Calculated properties

Compound	Symmetry	Functional	Remark	Result	experimental value
Zr6Fe2Pt	Immm	r²SCAN	-	Curie Weiss temperature 186 K	-
In8Ag4Eu	I4/mmm	r²SCAN+U	-	Curie Weiss temperature -10 K	-
Al2CuIr2FeZr2	P-4m2	r²SCAN	-	Curie Weiss temperature -49 K; slowest magnon speed 61 km/s	-
ZrWMn	Imma	r²SCAN	-	Curie Weiss temperature 78 K	-
Mn2Sr2O5	Pbam	r²SCAN	-	Curie Weiss temperature -138 K; magnon bandwidth 88 meV; fastest magnon speed 17 km/s	-
ZrCoSi	Pnma	r²SCAN	-	Curie Weiss temperature 141 K	-
TiPdP	P-62m	r²SCAN	-	Curie Weiss temperature 159 K	-
IrHfYO6	P-31c	r²SCAN	-	Curie Weiss temperature 17 K	-
AuEu2Ge3	Fmmm	r²SCAN+U	-	Curie Weiss temperature -17 K	-
RhZnSr2O6	R-3	r²SCAN	-	Curie Weiss temperature -182 K	-
SnEuP	P4/nmm	r²SCAN+U	-	Curie Weiss temperature -5.1 K	Curie-Weiss temperature 18.9 K (in a field perpendicular to c, by magnetic susceptibility, on a single crystal)
BiNb3Ti4	P4/mmm	r²SCAN	The state that began with all its spins parallel has lost its moments, and lies 31 meV per spin above this order in r2SCAN, which is far less than parallel spins do in the model. So its spins don't follow the model, and none of these values can be relied on	Curie Weiss temperature -198 K	-
EuPS3	P21/c	r²SCAN+U	-	Curie Weiss temperature 0.25 K	-
B19 TiPt	Pmma	r²SCAN	-	Curie Weiss temperature 58 K	-
NbHfSr2O6	P4/mmm	r²SCAN	-	Curie Weiss temperature 122 K	-
EuCa2I6	C2/m	r²SCAN+U	-	Curie Weiss temperature 2.7 K	-
CuTi2Sb3	P-4m2	r²SCAN	-	Curie Weiss temperature 27 K	-
Ir2NiV3	Cmmm	r²SCAN	-	Curie Weiss temperature 95 K	-
Al2EuSe2S2	Cccm	r²SCAN+U	-	Curie Weiss temperature -3.4 K	-
Ga2Fe2LaB	P4/mmm	r²SCAN	With all its spins parallel, the crystal lies 37 meV per spin above this order in r2SCAN, which is far more than in the model. So its spins don't follow the model, and none of these values can be relied on	Curie Weiss temperature 179 K	-
Ti5In	P-62m	r²SCAN	-	Curie Weiss temperature 92 K	-
RuCoBiSrO6	Pc	r²SCAN	-	Curie Weiss temperature -25 K	-
CoScSb	P63mc	r²SCAN	-	Curie Weiss temperature 6.5 K; magnon bandwidth 112 meV; fastest magnon speed 18 km/s	-
NbZrMn2O8	Cmmm	r²SCAN	-	Curie Weiss temperature -150 K	-
K2CuMnCl5	Cmc21	r²SCAN+U+rVV10	-	Curie Weiss temperature 0.55 K	-
Cu3CoY4	Pmm2	r²SCAN	-	Curie Weiss temperature 344 K	-
Pd2VNb	P4/mmm	r²SCAN	-	Curie Weiss temperature -1060 K	-
Cr2Zr	Cmcm	r²SCAN	-	Curie Weiss temperature -2630 K	-
Al3CoZr2	R-3m	r²SCAN	-	Curie Weiss temperature -204 K	-
Al5Co2Y3	P4/mbm	r²SCAN	The state that began with all its spins parallel has moments of quite other sizes, and lies 12 meV per spin above this order in r2SCAN, which is far less than in the model. So its spins don't follow the model, and none of these values can be relied on	Curie Weiss temperature -80 K; fastest magnon speed 49 km/s	-
Co2La5Te	I4/mcm	r²SCAN	-	Curie Weiss temperature 19 K	-
Fe2ScGe2	Pbcm	r²SCAN	-	Curie Weiss temperature -78 K	-